Computed values

HP1-SiS2, at 2 GPa / r2SCAN+D3(BJ) / average volume per atom: 21 Å³/atom; vs expt.: SiS2 (I-42d) at ambient pressure: volume 21.34 Å³/atom (diffraction)
tetragonal LaCuNiP2 [I-4m2] / GGA-PBEsol / average volume per atom: 16 Å³/atom